Simulation summary

hybrid DFT (HSE06) run on Ge2Si5C (010) in Cm, 3.7 Å film finished: computed bandgap = 0.58 eV
hybrid DFT (HSE06) run on La3Ag4Sn2Ge2 in C2/m finished: computed bandgap = 0.00 eV
hybrid DFT (HSE06) run on Pt3Au2Cu4 (001) in C2/m, 15.6 Å film finished: computed bandgap = 0.00 eV
SCAN+rVV10 run on Ag2CdSiS4 (100) in I-42m, 5.5 Å film finished: computed bandgap = 2.72 eV; vs experiment: bulk Ag2CdSiS4 (Pmn21): band gap = 2.56 eV (powder, diffuse reflectance)
DFT-PBEsol run on Ca2Cu2Sn in C2/c, (010) surface, 5.6 Å film finished: computed bandgap = 0.00 eV
DFT (LDA) run on Ti2SbTe2 in R-3m, freestanding sheet, 3 layers finished: computed bandgap = 0.00 eV
SCAN+rVV10 run on Ti2W2C3 (110) in C2/m, 8.7 Å film finished: computed bandgap = 0.00 eV
hybrid DFT (HSE06) run on Cs2HgSnTe4 in I-42m, (100) surface, 13.5 Å film finished: computed bandgap = 1.82 eV